DFT results

Crystal	Space group	Method	Result	lab value
Sr2Mg(BO3)2	C2/m	r2SCAN + SOC	r2SCAN band gap with spin-orbit coupling 5.45 eV	optical gap 7.21 eV (single crystal, UV cut-off edge in transmission)
Nb4SnB3	P63/mmc	DFT (r2SCAN)	density of states at the Fermi energy 0.23 per eV per atom	-
Cr2BiAcO6	R3	r2SCAN+U	net spin moment 0.00 Bohr magnetons per atom	-
TiK2At6	Fm-3m	r2SCAN+rVV10 shifted to the HSE06 gap	n(0) 2.60; ε_inf 6.75; n at 589 nm 1.80; direct optical absorption onset E_onset at 1 μm⁻¹ 1.45 eV; calculated energy difference ΔE (absorption onset minus band gap) 0.09 eV; direct optical absorption onset E_onset at 10 μm⁻¹ 1.79 eV	-